Simulation summary

When PdAg2 in P-3m1 is calculated with DFT (PBEsol), the density of states within about 0.2 eV of the Fermi level is 0.393 states/eV per atom. When Co4Ni5 in I4/mmm is calculated with hybrid DFT (HSE06), the net moment is 1.3 μB per atom. We ran BEEF-vdW on Pt2Al3 in I4/mmm, #139 (constrained to the Ru2Al3 lattice) and found that its density of states within about 0.2 eV of the Fermi level is 0.230 states/eV per atom, its Drude plasma energy (mean over directions) is 6.131 eV, its Drude plasma energy (in the basal plane) is 6.497 eV, its Drude plasma energy (along c) is 5.325 eV, its resistivity times mean free path, ρλ (mean over directions) is 12.87 10⁻¹⁶ Ω m² and its resistivity times mean free path, ρλ (in the basal plane) is 11.93 10⁻¹⁶ Ω m². We ran hybrid DFT (HSE06) on Mg2Cd3Se2Te3 in Imm2, #44 (at p = 4 GPa) and found that its computed band gap is 2.1 eV. When Rh3Cu2In in P4/mmm, #123 is calculated with DFT (PBEsol) (remark: without LO-TO splitting), the top optical phonon is 240 cm⁻¹. When ZrRh2Ni in P4/mmm, #123 is calculated with SevenNet-l3i5 (machine-learned potential), the bulk modulus is 190 GPa. We ran r²SCAN+D3(BJ)+SOC on NaBa4CuC2O10 in I-42m and found that its volume is 14 Å³ per atom. When Ag4ZnCuAl2 in Cmmm, #65 is calculated with hybrid DFT (HSE06), the density of states within about 0.2 eV of the Fermi level is 0.204 states/eV per atom. When VHfS3Se in P3m1, #156 is calculated with r²SCAN+rVV10+SOC, the net moment is 0.2 μB per atom. We ran PBEsol+D3(BJ) on K2CdSnBi2 in P3m1, #156 and found that its energy of formation is -0.2 eV per atom. We ran r²SCAN+D3(BJ) on Sb2Sc2SeS3Te2 in Cm and found that its volume is 26 Å³ per atom. When CsMgInBr2Cl4 in C2 is calculated with PET-OMat-S (machine-learned potential), the lowest optical phonon at the zone centre (negative if imaginary) is 31.01 cm⁻¹. When zinc-blende gallium(III) nitride in F-43m, #216 is calculated with PET-OMat-S (machine-learned potential), the volume is 12 Å³ per atom. Experiment gives GaN (P63mc) a volume of 11.52 Å³/atom (diffraction). We ran PET-OMAD-S+D3(BJ) (machine-learned potential) on Cu2O in Pn-3m (+1% biaxial strain in the (110) plane) and found that its volume is 12 Å³ per atom. Experiment gives unstrained Cu2O (Pn-3m) a volume of 12.97 Å³/atom (diffraction). We ran SevenNet-l3i5 (machine-learned potential) on Mg4Pd2GaAl in P-6m2 and found that its volume is 18 Å³ per atom. When MgCu2GeTe4 in I-42m, #121 ((001) biaxial strain, ε_∥ = +4.5%, ε_⊥ = 0) is calculated with PBEsol+D3(BJ), the energy relative to the unstrained cell is 37.66 meV/atom and the mean in-plane stress, positive in tension is 4.517 GPa. We ran DFT (PBEsol) on A15 V3Au (under biaxial strain of +1.2% in the (001) plane) and found that its energy relative to the unstrained cell is 5.044 meV/atom and its mean in-plane stress, positive in tension is 4.802 GPa. We ran hybrid DFT (HSE06) on Ca6HfO8 in Fm-3m and found that its highest zone-centre vibration of the computed cell is 625.2 cm⁻¹. When YTaAs in I4/mmm, #139 (under biaxial strain of +2.25% in the (001) plane) is calculated with DFT (PBEsol), the density of states within about 0.2 eV of the Fermi level is 0.631 states/eV per atom, the energy relative to the unstrained cell is 16.23 meV/atom and the mean in-plane stress, positive in tension is 5.542 GPa. When NbPd4 in I4/m, #87 is calculated with DFT (PBEsol), the energy of formation is -0.4 eV per atom. We ran r²SCAN+rVV10 on Mg3ZnS3Te in R3m, #160 and found that its mean electron mass is 0.29 electron masses. We ran DFT-LDA on Ba4Se2STe in Pmmm, #47 and found that its energy of formation is -2.0 eV per atom. We ran GFN1-xTB (tight binding) on In3PAs2 in Imm2, #44 (remark: without LO-TO splitting) and found that its top optical phonon is 326 cm⁻¹. When TiHf2V in F-43m is calculated with DFT (r2SCAN) (remark: doubtful), the energy of formation is 0.1 eV per atom. We ran PET-OMAD-S (machine-learned potential) on KPbSb in P4/nmm, #129 and found that its lowest optical phonon at the zone centre (negative if imaginary) is 51.70 cm⁻¹. When Mg2HgZn3S6 in P3m1 is calculated with PET-OMat-S (machine-learned potential), the lowest optical phonon at the zone centre (negative if imaginary) is 28.20 cm⁻¹, the mean lattice thermal conductivity at 300 K is 3.494 W/(m K), the lattice thermal conductivity across the c axis at 300 K is 4.560 W/(m K), the lattice thermal conductivity along the c axis at 300 K is 1.363 W/(m K) and the mean lattice thermal conductivity at 300 K with a single isotope of each element is 3.620 W/(m K). When RhCu3 in P-6m2, #187 is calculated with mBEEF, the computed band gap is 0.0 eV. We ran hybrid DFT (HSE06) on RhNi2Al3 in P-3m1 (remark: without LO-TO splitting) and found that its top optical phonon is 348 cm⁻¹. When Na4Ag2BrCl5 in Cmmm, #65 is calculated with DFT (r2SCAN), the energy of formation is -1.6 eV per atom. We ran PET-OMat-S (machine-learned potential) on NbCu2 in I4/mmm and found that its volume is 14 Å³ per atom. We ran r²SCAN0 on ScNiAs in F-43m and found that its computed smallest direct gap is 2.223 eV. When bulk Janus 3R-MoSSe (under biaxial strain of -0.75% in the (0001) plane) is calculated with GFN1-xTB (tight binding) (remark: doubtful: it relaxed to a cell whose proportions differ from the given one's by over 8%), the energy relative to the unstrained cell is 1.129 meV/atom and the mean in-plane stress, positive in tension is -1.306 GPa.